AsGeSe (No. 52)
functional: hybrid DFT (HSE06)
theoretical min. direct gap: 2.38 eV
theoretical fundamental gap including spin–orbit effects: 2.25 eV

spinel MgSc2Se4 (Fd-3m)
functional: hybrid DFT (HSE06)
theoretical electronic band gap: 2.01 eV
experiment: band gap = 2.3 eV (powder, optical absorption)

Dion–Jacobson Ba2CsNb3O10
functional: DFT (r2SCAN)
bulk modulus B: 95 GPa

ordered Mg0.5Zn0.5Se (No. 31), (010) slab
functional: DD-RSH-CAM, as a correction to r2SCAN+rVV10
remark: about 0.3 eV less on a face of like energy
electron affinity (EA) from the DD-RSH-CAM hybrid functional: 3.47 eV
IP (DD-RSH-CAM, most stable surface): 7.24 eV